Calculated properties

At the PBEsol level, Nb₂TaC₃ (Cmmm, #65) shows a density of 10.16 g/cm3, an average nearest-neighbor distance ⟨dNN⟩ of 2.215 angstrom, a cell parameter a of 4.440 angstrom, a b of 13.36 angstrom, a c-axis length of 4.440 angstrom and a mean bond length between the C site and its 6 nearest neighbours of 2.223 angstrom.

According to optB88-vdW, MoAs₂ (Pa3̄, #205) has a total magnetic moment per atom of 0.66 μB per atom.

According to PBEsol, Cu₃NaO₂ (R3̄m, #166) has an enthalpy of formation of -0.59 eV per atom.

At the PBE level, GaIn₂NAs₂ (P3m1, #156) shows a volume per atom of 23.1 Å^3/atom.

At the PBEsol level, Be₃HgS₃Se (P3m1, #156) (remark: doubtful: the gap is so narrow that the bands may be crossed or inverted) shows a calculated energy gap of 0.13 eV.

At the GW (G0W0@PBEsol) level, Al₄Te₂SeS (P3m1, #156) (+3% biaxial strain in (0001), no Poisson relaxation) shows a calculated Eg^dir of 1.663 eV.

At the PBE+U level, Gd2Ru2Ga (Cmce) shows a maximum local spin moment of 6.940 μB.

Measurements on FeNi (P4/mmm) find a volume of 11.49 Å³/atom (diffraction). According to revPBE, FeNi (Pm3̄m, #221) has a volume per atom of 11.9 Å^3/atom.

According to HSEsol, macedonite (TiPbO₃) (+2.4% biaxial strain in (001), no Poisson relaxation) has a calculated energy gap of 2.93 eV.

At the PBE+D3(BJ) level, WSSe (P6̄m2, #187) ((0001) biaxial strain, ε = -1.6%) shows a ΔE vs. the undeformed cell of 8.802 meV/atom and a half-trace of the in-plane stress tensor (compression negative) of -4.632 GPa.

At the SCAN level, AlFeBi₂O₆ (R3, #146) (uniaxial strain ∥ [0001]: +1%) shows a calculated energy gap of 1.84 eV.

According to HSE06, Pb₅SeTe₄ (I4/mmm, #139) has a calculated energy gap of 0.78 eV.